r2SCAN+rVV10 gives Mo4SbTe7 in #12 a density of 7.72 g/cm³, an energy above competing phases of 65 meV/atom, a cohesive energy of 3.87 eV/atom and a states at Fermi level of 0.27 per eV per atom.

DFT (r2SCAN) gives the (20-1) N-diniobium pentoxide surface in #12 a surface energy of 0.74 J/m2.

DFT (r2SCAN) predicts that Rb4Nb9O16 in #8 has a bulk modulus of 114 GPa.

DFT (r2SCAN) gives Gd15TiO24 in #5 (remark: the magnetic order is undecided) a largest atomic moment of 6.85 μB, a magnetisation of 0.38 T and a lead of parallel spins over the best other order of -6 meV per magnetic atom.

DFT (r2SCAN) predicts that SrSnTe2 in #31 has a shear modulus of 19 GPa and a Young's modulus of 48 GPa.

the study of a defect in HSE06 (on r2SCAN's structures) predicts that a fluorine-for-oxygen substitution (F_O) in BaHf(BO3)2 in #148 has a dopant donor level below the conduction-band bottom, by HSE06 of 1.65 eV, a defect's acceptor level by HSE06, above the valence-band top of 4.95 eV and a defect's deepest level by HSE06, from the nearer band edge of 1.65 eV.

DFT (r2SCAN) gives ScSbF8 in #12 an electronic permittivity by r2SCAN of 1.93.

r2SCAN+rVV10 gives Li6PbZnGa4F24 in #149 a shear modulus of 48 GPa and a Young's modulus of 122 GPa.

hybrid DFT (HSE06) predicts that MgRu3Os3Al2Si7 in #2 has a theoretical band gap of 0.88 eV.

DFT (r2SCAN) gives the (10-11) YAg4Sn3Te8 surface in #166 (remark: perhaps lowered by a distortion) a surface energy of 0.31 J/m2.

r2SCAN+rVV10 gives the (0001) surface of NaBeSb in P63/mmc a surface energy of 0.54 J/m2.

r2SCAN+U predicts that PbCuO2 in Imma has a formation energy of -1.03 eV/atom.

In experiments on Ir4B5 (C2/m), the bulk modulus is 280 GPa (powder, synchrotron XRD in diamond anvil cell). DFT (r2SCAN) predicts that Ir4B5 in #194 has a bulk modulus of 280 GPa.

DFT (r2SCAN) gives RbSc3Th2Se6 in #164 a bulk modulus of 71 GPa.

r2SCAN+rVV10 predicts that lithium borocarbide (LiBC) in #194 has a formation energy of -0.45 eV/atom.

DFT (r2SCAN) gives NaCu6Rh9O18 in C2/m a formation energy of -0.87 eV/atom.